Simulation summary

## GaBP2 (R3m)
r2SCAN results
calculated Eg (direct): 1.440 eV

## TiGeO4 (P63mc), using the TiSnO4 cell parameters
LDA results
calculated Eg (direct): 3.065 eV

## SiCO4 (C2221)
PBE0@PBE results
calculated Eg (direct): 9.058 eV

## Ga3AlN4 (P3m1), +1% biaxial (0001) strain at constant perpendicular cell length
HSE06@PBE results
calculated Eg (direct): 3.710 eV
experiment: Ga3AlN4 (alloy, P63mc): band gap = 3.95 eV (film, 106 nm, 300 K, spectroscopic ellipsometry)

## TaVO5 (Cmcm), under an applied pressure of 4 GPa
PBE0 results
calculated Eg (direct): 3.292 eV

## Sc2AlN3 (P-3m1)
PBE results
calculated Eg (direct): 1.854 eV

## KCuH2O2 (C2), under an applied pressure of 5 GPa
HSE06 results
calculated Eg (direct): 4.736 eV

## BN (P-6m2), -0.5% uniaxial strain along [11-20]
HSE06@PBE results
calculated Eg (direct): 5.846 eV
experiment: BN (hexagonal (h-BN), P63/mmc): smallest direct gap = 6.4 eV (film, 300 K, photocurrent spectroscopy)